| crystal | symmetry | theory | result | experiment |
|---|---|---|---|---|
| LaSn₃ (lanthanum tristannide) | Cmcm | r²SCAN | formation energy from the elements -0.56 eV per atom | LaSn3 (Pm-3m): formation enthalpy = -242.8 kJ/mol (powder, direct calorimetry) |
| ZnMnSe₂ (zinc manganese selenide) | I4̄2d | r²SCAN | calculated density 4.85 g/cc; formation energy with respect to competing phases 8 meV per atom; cohesive energy (E_coh) 3.33 eV per atom | Zn0.5Mn0.5Se (alloy, wurtzite, P63mc): density = 4.7869 g/cm³ (X-ray density, X-ray diffraction) |